UCu2 (Cmcm)
functional: GGA-PBEsol
ρ: 12.73 g/cc
nearest-neighbor distance averaged over all atoms: 2.541 Å
cell length a: 3.937 Å
unit cell dimension b: 10.07 Å
unit-cell edge length c: 4.808 Å
average Cu-site bond length (first coordination sphere): 2.674 Å

ordered NbS0.5Se0.5Te (P3m1, no. 156), -0.5% equibiaxial strain in (0001)
functional: HSE06 hybrid DFT
electronic density of states near the Fermi level (within about 0.4 eV): 0.646 states/eV per atom

ordered TiGe0.5Si0.5O4 (I-4, no. 82), cell parameters taken from Hf2GeSiO8
functional: r2SCAN meta-GGA
nearest-neighbor distance averaged over all atoms: 1.795 Å
⟨d_NN⟩ (Ti site, 8-fold coordination): 2.169 Å

potassium hexafluorophosphate (KPF6) (R-3, no. 148), shear strain of +5.4% between the [0001] and [11-20] directions
functional: r2SCAN meta-GGA
average electron effective mass: 0.60 m_0

MnIr8 (I4/mmm, no. 139)
functional: PET-OMat-S (machine-learned potential)
Voigt–Reuss–Hill shear modulus: 197.9 GPa
Hill Young's modulus E_H: 475.8 GPa
elastic constant C11: 567.2 GPa
elastic constant C12: 80.16 GPa
elastic constant C13: 162.4 GPa
elastic constant C33: 453.4 GPa

Fe4Co3Pd (I4/mmm)
functional: PBEsol+DMFT
max. long-lived d moment (PM state): 2.306 μ_B
maximum short-time (τ = 0) d-shell moment: 2.625 μ_B

CeCu3B2 (P6/mmm)
functional: PET-OMat-S (machine-learned potential)
elastic constant C44: 103.5 GPa
VRH Poisson's ratio: 0.288
isotropic aggregate V_P: 5.479 km s⁻¹
shear sound speed (polycrystalline): 2.992 km s⁻¹
Debye characteristic temperature from elastic data: 429.5 K

NbCo4Pt (F-43m, no. 216)
functional: DFT-LDA
remark: doubtful: it includes the strain energy of another functional's geometry
formation enthalpy: -0.25 eV atom⁻¹

Zr5Mo2 (I4/mmm, no. 139)
functional: GGA-PBEsol
remark: without LO-TO splitting
ω_max(Γ): 261 cm^-1

InGaAlSb3 (P3m1, no. 156)
functional: GGA-PBEsol
remark: without LO-TO splitting
ω_max(Γ): 311 cm^-1

Co4Ni3Ga (I4/mmm, no. 139), -1% equibiaxial strain in (001)
functional: r2SCAN meta-GGA
net magnetic moment μ: 1.09 μB/atom

CrGeO3 (Pmma, no. 51), FM state
functional: HSE06 hybrid DFT
remark: doubtful
theoretical E_g: 0.49 eV

palladium disulfide (PdS2) (Pnnm, no. 58), +2.4% equibiaxial strain in (100)
functional: r2SCAN meta-GGA
distance from sulfur to the furthest atom in its first coordination sphere: 2.023 Å
lattice strain Δd/d_0 of the (100) planes: -2.686 %

BaLa2FeS5 (I4/mcm, no. 140), FM state
functional: MS-B86bl
remark: doubtful: the gap is so narrow that the bands may be crossed or inverted
theoretical E_g: 0.09 eV

TiSnPtS6 (P-31c, no. 163)
functional: HSE06 hybrid DFT
theoretical E_g: 1.48 eV

SrGe2P2 (R-3m, no. 166)
functional: mBEEF
remark: doubtful: the gap is so narrow that the bands may be crossed or inverted
theoretical lowest direct bandgap: 0.156 eV

NbNi8 (I4/mmm, no. 139)
functional: SevenNet-0 (machine-learned potential)
Voigt–Reuss–Hill shear modulus: 73.53 GPa
Hill Young's modulus E_H: 197.3 GPa
elastic constant C11: 336.6 GPa
elastic constant C12: 103.0 GPa
elastic constant C13: 178.3 GPa
elastic constant C33: 280.4 GPa

Fe7Re6 (R-3m, no. 166)
functional: PET-OMat-S (machine-learned potential)
Voigt–Reuss–Hill shear modulus: 129.8 GPa
Hill Young's modulus E_H: 333.4 GPa
elastic constant C11: 445.6 GPa
elastic constant C12: 175.6 GPa
elastic constant C13: 152.7 GPa
elastic constant C33: 465.8 GPa

Zr3SiP (Cmcm)
functional: r2SCAN meta-GGA
volume per atom: 19.9 A^3/atom

In4Al2Sb3As3 (P-4m2, no. 115), ε_biax = +2.4% in the (001) plane, all other strains zero
functional: HSE06 hybrid DFT
lowest photon energy hν with α ≥ 10 μm⁻¹: 1.753 eV
optical reflectance for 589 nm light: 37.82 %
refractive index at 589 nm: 3.918
refractive index at 193 nm: 0.929
absorption index k at 193 nm: 2.296

Ti2FeIr2CuGa2 (P-4m2, no. 115), ordered P-4m2 structure with 67% unlike-atom pairs
functional: GGA-PBEsol
volume per atom: 13.6 A^3/atom

HfSnS3Se (Cm, no. 8), -0.8% [010] uniaxial strain
functional: v2-sregTM
theoretical E_g: 0.00 eV

TaW6Ru (P4/mmm, no. 123)
functional: SevenNet-0 (machine-learned potential)
elastic constant C44: 23.92 GPa
VRH Poisson's ratio: 0.452
isotropic aggregate V_P: 4.337 km s⁻¹
shear sound speed (polycrystalline): 1.289 km s⁻¹
Debye characteristic temperature from elastic data: 173.1 K

Hf2N2Se (P6_3/mmc, no. 194)
functional: HSE06 hybrid DFT
theoretical E_g: 1.45 eV

Ga2Si2O7 (C2/m, no. 12), -1.2% [001] uniaxial strain
functional: PET-OMat-S (machine-learned potential)
energy relative to the unstrained structure: 1.097 meV/atom
uniaxial stress σ (positive in tension): -2.676 GPa

C18H10Br2N2 (P2_1/c, no. 14)
functional: rVV10
remark: doubtful
average electron effective mass: 4.10 m_0

ScAuGa (P-6m2, no. 187)
functional: RPA@r2SCAN
formation enthalpy: -0.73 eV atom⁻¹

WO3 (P4/nmm)
functional: DFT-LDA
theoretical lowest direct bandgap: 0.378 eV
experimental value: WO3 (P21/c): smallest direct gap 3.5 eV (direct optical gap, photoelectrochemical)

Ge2S3H2 (R-3, no. 148), +1.5% equibiaxial strain in (0001)
functional: HSE06+D3
cell length a: 9.996 Å
unit-cell edge length c: 21.48 Å
ρ: 2.610 g/cc
nearest-neighbor distance averaged over all atoms: 1.820 Å
shortest H–neighbor distance in the first coordination shell: 1.519 Å
distance from hydrogen to the furthest atom in its first coordination sphere: 1.527 Å

Zr5Au3 (P4/mmm, no. 123)
functional: r2SCAN meta-GGA
electronic density of states near the Fermi level (within about 0.2 eV): 0.713 states/eV per atom
Voigt–Reuss–Hill shear modulus: 38.46 GPa
Hill Young's modulus E_H: 105.0 GPa
elastic constant C11: 178.0 GPa
elastic constant C12: 92.81 GPa
elastic constant C13: 119.2 GPa

C12H12Br2Cl2CuN2 (P-1, no. 2), +3% equibiaxial strain in (001)
functional: rVV10
volume per atom: 12.3 A^3/atom
experimental value: unstrained C12H12Br2Cl2CuN2 (P-1): volume 12.40 Å³/atom (111 K, diffraction)

Mg6RhPt5 (Cmmm, no. 65), -4.5% [010] uniaxial strain
functional: BEEF-vdW
theoretical E_g: 0.00 eV